Simulation summary

crystal & space group & case & theory & remark & result & experiment \\
\hline
orthorhombic CrB & - & - & DFT-PBEsol & - & distance from Cr to its farthest first-shell neighbor 2.248 Å & - \\
beta-GaSe & P63/mmc & (0001) biaxial strain, ε = +0.8% & PBE+D3(BJ) & without LO-TO splitting & highest Γ-point phonon frequency 300 cm⁻¹ & unstrained GaSe (hexagonal layered (beta), P63/mmc): highest zone-centre phonon 306.4 cm⁻¹ (single crystal, Raman scattering) \\
K2NiF4-type Sr2SnO4 & I4/mmm & (100) biaxial strain, ε = +1.2% & DFT-PBEsol & - & unit cell dimension c 12.71 Å; density 5.634 g cm⁻³; ⟨dNN⟩ 2.155 Å; minimum first-shell distance around Sr 2.416 Å; distance from Sr to its farthest first-shell neighbor 2.416 Å; lattice strain perpendicular to the (100) planes -0.622 % & unstrained Sr2SnO4 (K2MgF4 type, I4/mmm): a = 4.037, c = 12.53 Å \\
SnSi3 & Pmn21 & [010]–[100] shear strain: +1.8% & DFT-HSE06 & - & calculated smallest direct gap 0.811 eV & - \\
CdZnSc4O8 & F-43m & - & DFT-PBE & - & me* 0.40 m_0 & - \\
mixed-valence perovskite CsAuI3 & - & (100) biaxial strain, ε = -2.4% & MACE-MPA-0+D3(BJ) (machine-learned potential) & - & cell volume per atom 40.1 Å³/atom & unstrained CsAuI3 (I4/mmm): volume 41.49 Å³/atom (297 K, diffraction) \\
Zr3CN2 & C2/m & C2/m-type order, 44% pairs of dissimilar atoms & DFT-PBE & - & ΔEf -1.52 eV atom⁻¹ & - \\
InAlSb2 & P3m1 & - & DFT-PBEsol & - & a 4.471 Å; unit cell dimension c 21.89 Å; density 5.066 g cm⁻³; ⟨dNN⟩ 2.705 Å; minimum first-shell distance around Al 2.653 Å; distance from Al to its farthest first-shell neighbor 2.710 Å & - \\
wurtzite InP & - & - & DFT-PBE & - & θD^el 288.9 K & InP (F-43m): Debye temperature 425 K \\
Li2Si2O5 & Ccc2 & (001) biaxial strain, ε = +1% & rigid-ion Morse (force field) & - & ΔE vs. the undeformed cell 1.347 meV per atom; avg. in-plane stress (+ = tension) 1.825 GPa & - \\
HfV3O8 & P-4m2 & - & DFT-PBE & - & total magnetic moment per atom 0.25 μB/atom & - \\
beta-cristobalite SiO2 & I-42d & (001) biaxial strain, ε = +1.5% & SevenNet-0+D3(BJ) (machine-learned potential) & - & cell volume per atom 15.2 Å³/atom & unstrained SiO2 (P3121): volume 12.62 Å³/atom (diffraction) \\
InGa2As3 & I-4m2 & (001) biaxial strain, ε = +2.4% & GFN1-xTB (tight binding) & without LO-TO splitting & highest Γ-point phonon frequency 227 cm⁻¹ & - \\
cubic CaZrO3 & Pm-3m & at 2.5 GPa & WC & - & calculated electronic band gap 3.33 eV & - \\
HfTi4S3Se7 & P3m1 & (0001) biaxial strain, ε = +1.2% & PBE+D3(BJ) & - & ΔE vs. the undeformed cell 2.046 meV per atom; avg. in-plane stress (+ = tension) 1.631 GPa & - \\
1T-TaSe2 & - & - & r²SCAN+rVV10 & - & calculated electronic band gap 0.00 eV & TaSe2 (P63/mmc): band gap 0 eV (a metal, no gap) \\